DFT results

r²SCAN gives Y$_2$MnS$_4$ (Fd$\bar{3}$m) an electron effective mass for density of states calculations of 0.54 m0, a N$_C$ (300 K) of 9.9e+18 cm⁻³, a separation between the lowest conduction band and the next one of the same spin of 0.28 eV, a hole effective mass of 1.2 m0, a hole DOS mass m$_{dh}$ of 1.9 m0 and an effective density of states in the valence band at room temperature of 6.8e+19 cm⁻³.

r2SCAN+rVV10 shifted to the HSE06 gap predicts that K$_3$Ce$_2$NpSe$_6$ (C2/m) has a refractive index along c* at a wavelength of 589 nm of 2.16, an index of refraction along a at a wavelength of 589 nm of 2.45 and a b-axis refractive index at 589 nm of 2.45.

r2SCAN+rVV10 gives Co$_2$MnNb$_4$Se$_{12}$ (C2/m) a volume of 21 Å³ per atom.

r²SCAN gives SnV$_4$Se$_8$ (F$\bar{4}$3m) a mean energy of the filled selenium 4p states measured from the Fermi level of -3.34 eV.

r²SCAN gives ScNi6As4 (P-6m2) a bare plasma frequency ω$_{pl}$ of 3.26 eV, an rms Fermi velocity ⟨v_F²⟩^(1/2) of 3.48 ×10⁵ m/s, a ρλ of 17.4 ×10⁻¹⁶ Ω m², a plasma frequency along the direction where it is lowest of 2.90 eV, a maximum plasma energy ħω_p of 3.88 eV and a product of resistivity and electron mean free path along the most favourable axis of 12.7 ×10⁻¹⁶ Ω m².

r2SCAN+rVV10 gives Sr$_2$Sn(OH)$_8$ (P2$_1$/c) a volume of 10 Å³ per atom. Experiment gives it a volume of 9.86 Å³/atom (diffraction).

r²SCAN predicts that beta-Ca$_2$SiO$_4$ has a hole band mass in a direction inclined at 4° to [100] of 5.5 m0 and a hole effective mass along b of 13 m0.

r2SCAN+U shifted to the HSE06 gap gives V$_2$Si$_4$O$_{11}$ (P$\bar{1}$) a direct optical absorption onset E$_{onset}$ at 1 μm⁻¹ of 3.33 eV, a computed absorption threshold measured from the band-gap energy of 0.01 eV, a direct optical absorption onset E$_{onset}$ at 10 μm⁻¹ of 5.33 eV, a 589 nm absorption coefficient due to k-conserving transitions of 0.00 per μm and a maximum theoretical PV efficiency for a 0.5-micrometer-thick absorber (direct absorption only) of 0.9 %.

r²SCAN gives Nb2CoIrSn2 (Pm) a K$_0$ of 176 GPa.

r²SCAN predicts that La$_3$BiO$_7$ (Cmcm) has an electron effective mass for density of states calculations of 0.85 m0, a N$_C$ (300 K) of 2e+19 cm⁻³, an energy distance from the lowest conduction band to the next of 1.00 eV, a hole effective mass of 2.5 m0, a hole DOS mass m$_{dh}$ of 3.1 m0 and an effective density of states in the valence band at room temperature of 1.4e+20 cm⁻³.

r²SCAN gives CrMnPtGa (F$\bar{4}$3m) an ε$_2$ at 0.5 eV excluding the intraband (Drude) term of 20, an ε$_2$ at 0.75 eV excluding the intraband (Drude) term of 10, an ε$_2$ at 1 eV excluding the intraband (Drude) term of 12, an ε$_2$ at 1.25 eV excluding the intraband (Drude) term of 10, an ε$_2$ at 1.5 eV excluding the intraband (Drude) term of 10 and an ε$_2$ at 2 eV excluding the intraband (Drude) term of 15.

r²SCAN gives Nb$_3$Ir$_4$Zn (P4/mmm) a computed E$_g$^SOC of 0.00 eV.

r2SCAN+rVV10 shifted to the HSE06 gap gives EuGeS$_3$ (P$\bar{1}$) a computed absorption threshold measured from the band-gap energy of 0.04 eV, a direct optical absorption onset E$_{onset}$ at 10 μm⁻¹ of 1.98 eV, a 589 nm absorption coefficient due to k-conserving transitions of 23 per μm and a maximum theoretical PV efficiency for a 0.5-micrometer-thick absorber (direct absorption only) of 24.4 %.

r²SCAN predicts that V$_2$WMn$_3$ (P4/mmm) has a L* value of 75, an a* (CIELAB colour) of 1, a yellowness (b*) of 0.00 and a C* value in CIELAB color space of 1.

HSE06 predicts that Na2PdCl6 (P21/c) has a computed band gap E$_g$ of 2.7 eV.

r2SCAN+U gives MnO(SO$_4$) (P$\bar{1}$) an E$_f$ of -1.5 eV/atom.